Ni6BSi2 (P-62m): calculated and measured properties

### Lattice constant a
| source | value | notes |
|---|---|---|
| PBE | 6.131 Å | calculated |
| r2SCAN | 6.082 Å | calculated |
| PBEsol | 6.078 Å | calculated |
| experiment | 6.105 Å | Fe2P type |

### Lattice constant c
| source | value | notes |
|---|---|---|
| PBE | 2.857 Å | calculated |
| r2SCAN | 2.807 Å | calculated |
| PBEsol | 2.806 Å | calculated |
| experiment | 2.895 Å | Fe2P type |
| experiment | 2.875 Å | Fe2P type (C22) |

### Volume
| source | value | notes |
|---|---|---|
| PBE | 10.34 Å³/atom | calculated |
| PET-MAD-S 1.6 (machine-learned potential) | 10.02 Å³/atom | calculated |
| r2SCAN | 10 Å³/atom | calculated |
| LDA | 9.656 Å³/atom | calculated |
| PET-OMAD-S (machine-learned potential) | 9.965 Å³/atom | calculated |
| SevenNet-l3i5 (machine-learned potential) | 10.27 Å³/atom | calculated |
| r2SCAN+rVV10 | 9.918 Å³/atom | calculated |
| MACE-MPA-0 (machine-learned potential) | 10.28 Å³/atom | calculated |
| PW91 | 10.41 Å³/atom | calculated |
| PBEsol | 9.964 Å³/atom | calculated |
| SevenNet-0 (machine-learned potential) | 10.26 Å³/atom | calculated |
| PET-OMat-S (machine-learned potential) | 10.27 Å³/atom | calculated |
| OFR2 | 9.97 Å³/atom | calculated |
| experiment | 10.38 Å³/atom | diffraction |